{"compound": "ZnCdSn3O8", "space_group": "Cm", "system": "+1% uniaxial strain along [010]", "method": "DFT-PBEsol", "energy relative to the unstrained cell [meV/atom]": 0.909, "uniaxial stress, positive in tension [GPa]": 2.231}
{"compound": "Cd5SSe3Te", "space_group": "R3m", "system": "-2.4% strain applied along the [11-20] axis", "method": "Stillinger-Weber (force field)", "lowest optical phonon at the zone centre (negative if imaginary) [cm⁻¹]": 37.73}
{"compound": "Na2Li2CaP2", "space_group": "R-3m", "method": "PET-MAD-S 1.6 (machine-learned potential)", "remark": "without LO-TO splitting", "highest zone-center phonon frequency [cm⁻¹]": 407}
{"compound": "CaLaPdAu", "space_group": "F-43m", "method": "DFT-PBEsol", "lowest optical phonon at the zone centre (negative if imaginary) [cm⁻¹]": 46.52, "electron-phonon coupling constant λ": 0.524, "electrons' mean free path at 300 K [nm]": 5.117}
{"compound": "Li8PoTe3", "space_group": "Pm-3m", "method": "PET-MAD-S 1.6 (machine-learned potential)", "bulk modulus [GPa]": 26}
{"compound": "Mg2VO4", "space_group": "C2/m", "method": "r²SCAN+D3(BJ)", "calculated band gap [eV]": 1.0}
{"compound": "chalcopyrite MgSiSb2", "method": "DFT-r2SCAN", "calculated band gap [eV]": 1.2}
{"compound": "Ga4N3As", "space_group": "P3m1", "system": "-3% strain applied along the [1-100] axis", "method": "DFT-r2SCAN", "mean transverse strain [%]": 0.841}
{"compound": "NaLi3Cl3Br", "space_group": "Pm-3m", "method": "DFT-PBEsol", "static dielectric constant": 43}
{"compound": "Zr3PdAl3Si2", "space_group": "P-62m", "method": "DFT-r2SCAN", "density of states within about 0.2 eV of the Fermi level [states/eV per atom]": 0.624}
{"compound": "RbNiBiF6", "space_group": "P3", "method": "DFT-HSE06", "lowest optical phonon at the zone centre (negative if imaginary) [cm⁻¹]": 73.13}
{"compound": "Mg2LiNi", "space_group": "P4/mmm", "system": "at the lattice parameters of Mg2PdNi", "method": "TPSS", "calculated band gap [eV]": 0.0}
{"compound": "CuAgCdSnSe4", "space_group": "I-4", "method": "DFT-HSE06", "calculated band gap [eV]": 0.6}
{"compound": "Na3InI5Cl", "space_group": "P1", "method": "DFT-r2SCAN", "mean distance from I to its 4 nearest neighbours [Å]": 3.187}
{"compound": "LaAgCdSb2", "space_group": "P3m1", "method": "LAK", "calculated smallest direct gap [eV]": 0.919}
{"compound": "Mn2Sn", "space_group": "I4/mmm", "method": "HISS", "remark": "doubtful", "volume [Å³ per atom]": 19, "expt.": "Mn2Sn (P63/mmc): volume = 15.48 Å³/atom (diffraction)"}